the cadmium zinc oxide CdZn3O4 (R3m, No. 160) (biaxial ε∥ = -1.6%, (11-20) plane) was studied in r²SCAN, where its calculated minimum direct band gap equals 0.530 eV. Measurements on CdZn3O4 (alloy, P63mc) find a band gap of 2.46 eV (film, near-band-edge luminescence).
Bi2S3 (R-3c) was studied in HSE, where its calculated minimum direct band gap equals 2.026 eV. In experiments on Bi2S3 (Pnma), the smallest direct gap is 1.7 eV (electrodeposited film).
Within LDA, Al2BPAs2 (P3m1, No. 156) (biaxial ε∥ = +1%, (0001) plane) is found to have a calculated minimum direct band gap of 0.351 eV.
Within HSE, K3SbSe3 (R3m, No. 160) is found to have a calculated minimum direct band gap of 2.823 eV.
Li2TeIBr5 (Cm, No. 8) (+2% strain along [100], no Poisson relaxation) was studied in HSE06+D3, where its calculated minimum direct band gap equals 2.830 eV, its E_strain equals 1.131 meV atom⁻¹ and its σ_uniaxial (tensile > 0) equals 0.618 GPa.
Within LC-ωPBE, SiBiS3 (P-31m, No. 162) is found to have a calculated minimum direct band gap of 6.356 eV.
Within r²SCAN, the calcium lead fluoride Ca3PbF8 (Pm-3m, No. 221) (biaxial ε∥ = +1.6%, (001) plane) is found to have a calculated minimum direct band gap of 5.953 eV.
the yttrium vanadium oxide YVO4 (Cmcm, No. 63) was studied in SG4, where its calculated minimum direct band gap equals 3.260 eV. In the lab, YVO4 (I41/amd) shows a band gap of 3.8 eV.
the yttrium aluminum oxide YAlO3 (Imma, No. 74) (-3% strain along [100], no Poisson relaxation) was studied in DD-r2SCANH+SOC, where its calculated minimum direct band gap equals 7.248 eV.
Within GGA-PBEsol, Ag2Ga2S3Te (C2) (+1.5% biaxial strain in the (001) plane) is found to have a calculated minimum direct band gap of 0.626 eV.
Within mBEEF, the silver cadmium zirconium sulfide Ag2CdZrS4 (I-42m, No. 121) (biaxial ε∥ = -1%, (100) plane) is found to have a calculated minimum direct band gap of 1.848 eV.
NbCoPb intermetallic (F-43m, No. 216) was studied in WC, where its calculated minimum direct band gap equals 1.284 eV.
Within HSE, Mg2Zn3S3Te2 (R3m, No. 160) (+2% strain along [1-100], no Poisson relaxation) is found to have a calculated minimum direct band gap of 1.485 eV, an E_strain of 2.761 meV atom⁻¹ and a σ_uniaxial (tensile > 0) of 1.770 GPa.
Within r²SCAN, Be2Si2Bi3Sb (C2) is found to have a calculated minimum direct band gap of 0.772 eV.
the strontium calcium oxide Sr2CaO3 (P-3m1, No. 164) was studied in M06, where its calculated minimum direct band gap equals 5.809 eV.
CaAsH (P2_1/m, No. 11) (in the SrAsH lattice) was studied in MGGAC, where its calculated minimum direct band gap equals 1.668 eV.
CsBrF2 (Pnnm, No. 58) (P = 2 GPa) was studied in DD-r2SCANH, where its calculated minimum direct band gap equals 7.650 eV.
Within r2SCAN+rVV10, Ge2Sb2S2Te3 (R3m, No. 160) is found to have a calculated minimum direct band gap of 0.622 eV.
Within HSE, Ga3AlAs3Sb (R3m, No. 160) is found to have a calculated minimum direct band gap of 0.677 eV and a hole eff. mass (directional harmonic avg.) of 0.160 m0.
the strontium cadmium oxide SrCdO2 (Pnma, No. 62) was studied in LDA, where its calculated minimum direct band gap equals 0.753 eV.
MgTiRhAl (F-43m) was studied in HSE, where its calculated minimum direct band gap equals 1.892 eV and its hole eff. mass (directional harmonic avg.) equals 0.849 m0.
Mg2SeTe (P4/mmm) was studied in DD-PBE0, where its calculated minimum direct band gap equals 1.644 eV.
the beryllium tin zinc telluride Be2SnZn2Te5 (Imm2, No. 44) was studied in HSE, where its calculated minimum direct band gap equals 1.505 eV.
the rubidium scandium zinc bromide RbScZnBr6 (P312, No. 149) was studied in TM, where its calculated minimum direct band gap equals 3.129 eV.
Within HSE, Ga2AsPSe6Te2 (P1, No. 1) is found to have a calculated minimum direct band gap of 1.365 eV.
the strontium gallium oxide SrGa4O7 (C2/c, No. 15) was studied in r2SCAN+D4, where its calculated minimum direct band gap equals 3.249 eV.
Within r2SCAN+rVV10, MgNbVO2F8 (Cm, No. 8) (+2.4% strain applied along the [100] axis) is found to have a calculated minimum direct band gap of 3.147 eV.
the lithium silver telluride LiAgTe (Cmme, No. 67) was studied in HSE, where its calculated minimum direct band gap equals 3.128 eV.
the potassium sodium titanium sulfide KNa3TiS4 (P-43m, No. 215) was studied in GGA-PBEsol, where its calculated minimum direct band gap equals 2.796 eV.
chalcopyrite CdSnAs2 (I-42d) was studied in HSE, where its calculated minimum direct band gap equals 0.211 eV. When it is measured, the band gap is 0.26 eV (chalcopyrite, 0 K).
Within HSE06+D3(BJ), AlTe (R-3m) is found to have a calculated minimum direct band gap of 2.357 eV.
Within GGA-PBEsol, InGaAsP (P-4m2) (-0.75% uniaxial strain along [001]) is found to have a calculated minimum direct band gap of 0.387 eV.